Crystal; Symmetry; Case; Theory; Remark; Result; experiment
monoclinic Ba₂OsHO₆; Cm; substitutional lanthanum impurity at the barium site, 1 of 10 replaced; r²SCAN+D3(BJ); not the ground state; "theoretical maximum gap around the Fermi energy 0.981 eV; theoretical electronic gap between occupied and empty levels 0.000 eV"; -
Ru2Cl5Br; Amm2; Te substituting for Cl (site 1 of 3), 1 in 20; PET-OMAD-S (machine-learned potential); doubtful: it includes the strain energy of another functional's geometry; substitution energy E_sub 1.08 eV; -
LaRhNiSnAs; P4/nmm; (101) surface, 11.9 Å film; DFT (PBEsol); -; theoretical bandgap 0.00 eV; -
Ba2Mg3Pt2; C2/m; -; MACE-MPA-0 (machine-learned potential); -; "polycrystalline shear modulus in the Voigt-Reuss-Hill approximation 22.73 GPa; Young's modulus (Voigt–Reuss–Hill average) 57.06 GPa; Poisson's ratio (Voigt–Reuss–Hill average) 0.255; longitudinal sound velocity vl (polycrystalline) 3.269 km/s; shear sound speed (polycrystalline) 1.874 km/s; elastic-constant Debye temperature TD 206.5 K"; -
MoBr4; C2/m; neutral Mo vacancy, 30-atom cell; DFT (r2SCAN); doubtful: the cell, or its vacuum, may be too small for this result; "total spin moment per cell 4 μ_B; maximum local spin moment 0.930 μ_B"; -
triclinic K₂PbO₂ (potassium plumbite); P1̄; substitutional nitrogen impurity at the oxygen site (site 1 of 4), 1 of 16 replaced; DFT (r2SCAN); -; "total spin moment per cell 1 μ_B; maximum local spin moment 0.793 μ_B"; -
orthorhombic TiS₃ (titanium trisulphide); Cmcm; -; rVV10; doubtful: the gap is so narrow that the bands may be inverted; electron band mass 0.89 m0; -
Sr5BiAs2; Fmmm; Sb substituting for As, 1 in 8; SOGGA11; doubtful: it includes the strain energy of another functional's geometry; substitution energy E_sub 0.41 eV; -
trigonal MgYIn; P31m; substitutional aluminum impurity at the magnesium site, 1 of 9 replaced; SOGGA; -; density of electronic states g(E) within roughly 0.4 eV on either side of the Fermi level 0.438 states/eV per atom; -
Co3Ni; Pmmn; (001) surface, 12.8 Å film; DFT (PBEsol); -; "density of electronic states g(E) within roughly 0.2 eV on either side of the Fermi level 0.830 states/eV per atom; spin polarization near EF -60.32 %; maximum local spin moment 1.829 μ_B"; -
triclinic CdSbAsO₅; P1̄; -; hybrid DFT (HSE06); -; median optical excitation energy 8.843 eV; -
orthorhombic Ba₂PtPd₃Ga₄; C222; substitutional silicon impurity at the gallium site (site 2 of 3), 1 of 12 replaced; DFT (PBEsol); -; "lattice parameter a 6.340 Å; cell parameter along the b axis 6.248 Å; c-axis length 10.32 Å; average distance from the dopant site to its 4 nearest neighbors 2.482 Å; per-atom volume change ΔV/V0 -0.530 %"; -
(001)-oriented LiInSi₂O₆ clinopyroxene surface; -; 10.1-Å-thick slab; DFT (PBEsol); -; ionization energy 6.09 eV; -
HfTiFe2Ir2Ga2; P-4m2; -; PET-OMat-S (machine-learned potential); -; volume per atom 14.2 A^3/atom; -
monoclinic Hg₂TeBr₃; P2₁/c; neutral vacancy on the tellurium sublattice, relative to the pure elements, supercell of 24 atoms; HSE06+D3(BJ); doubtful: it includes the strain energy of another functional's geometry; defect formation enthalpy ΔHf 1.41 eV; -
(110)-oriented monoclinic Pd₈Al₂Sb surface; C2/m; 11.6-Å-thick slab; PET-MAD-S 1.6 (machine-learned potential); -; surface energy σ 1.61 J m-2; -
monoclinic In₅AlN₃As₃; Cm; substitutional selenium impurity at the arsenic site (site 2 of 3), 1 of 9 replaced; hybrid DFT (HSE06); -; density of electronic states g(E) within roughly 0.4 eV on either side of the Fermi level 0.075 states/eV per atom; -
hexagonal Co₂Al₅; P6₃/mmc; substitutional cadmium impurity at the aluminum site (next to 10 Al and 3 Co), 1 of 20 replaced; DFT (PBEsol); -; density of electronic states g(E) within roughly 0.4 eV on either side of the Fermi level 0.373 states/eV per atom; -
LaCo2; P6/mmm; (11-20) surface, 3.9 Å film; HISS; doubtful: the cells may be in different spin or electronic states, so their differences needn't come from the stated change; magnetic moment per atom 1.00 μ_B/atom; -
AlB2-type scandium diboride; -; -; optB88-vdW; -; density of electronic states g(E) within roughly 0.4 eV on either side of the Fermi level 0.290 states/eV per atom; -
trigonal In₂Au₂Sn; P3̄m1; -; hybrid DFT (HSE06); -; density of electronic states g(E) within roughly 0.2 eV on either side of the Fermi level 0.325 states/eV per atom; -
monoclinic Hf₅TiCN₅; Pm; neutral carbon-on-nitrogen antisite defect (site 4 of 5), relative to the pure elements, supercell of 24 atoms; r²SCAN-L; doubtful: it includes the strain energy of another functional's geometry; defect formation enthalpy ΔHf 1.20 eV; -
rhombohedral Pt₂Cu₄Al₉; R3; substitutional gold impurity at the platinum site (site 2 of 2), 1 of 4 replaced; DFT (r2SCAN); -; substitution energy E_sub 2.05 eV; -
tetragonal La₅AgSn₂; I4/mmm; substitutional lithium impurity at the silver site, 1 of 4 replaced; DFT (PBEsol); -; substitution energy E_sub -0.05 eV; -
hexagonal TaN (tantalum(III) nitride); P6₃/mmc; -; DFT (r2SCAN); -; "lattice parameter a 2.948 Å; c-axis length 5.633 Å; crystal density 15.28 g/cm³; average nearest-neighbor distance 2.209 Å; average distance between Ta and its 6 nearest neighbours 2.209 Å"; "a = 3.048, c = 4.918 Å (diffraction); TaN (hexagonal, P-62m): density = 14.1 g/cm³ (directly measured, not X-ray density)"
ZrPtSi; P-62m; (10-10) surface, 20.8 Å film; DFT (r2SCAN); -; "average nearest-neighbor distance 2.560 Å; slab thickness between the outermost nuclei 19.42 Å; shortest nearest-neighbor distance 2.358 Å"; -
rhombohedral Rh₆Al₆Si₂Ge; R3̄; -; DFT (r2SCAN); -; volume per atom 15.0 A^3/atom; -
(101̄0)-oriented rhombohedral V₃W₃Ge₂ surface; R32; 5.9-Å-thick slab; vdW-DF3-opt2; doubtful: it includes the strain energy of another functional's geometry; surface energy σ 2.87 J m-2; -
rhombohedral ordered MgS₀.₅Te₀.₅; R3m; -; GW (G0W0@r²SCAN); -; "theoretical maximum gap around the Fermi energy 2.860 eV; theoretical electronic gap between occupied and empty levels 2.860 eV"; -
(110)-oriented tetragonal FePt₂Au surface; P4/mmm; 3.9-Å-thick slab; DFT (r2SCAN); -; magnetic moment per atom 1.08 μ_B/atom; -
tetragonal RuPt₂NiAl₄; I4/mmm; neutral ruthenium-on-aluminum antisite defect, 32-atom supercell; hybrid DFT (HSE06); -; density of electronic states g(E) within roughly 0.4 eV on either side of the Fermi level 0.236 states/eV per atom; -
TaWS4; P-6m2; neutral S vacancy (next to 3 W), 24-atom cell; LAK; -; density of electronic states g(E) within roughly 0.4 eV on either side of the Fermi level 0.373 states/eV per atom; -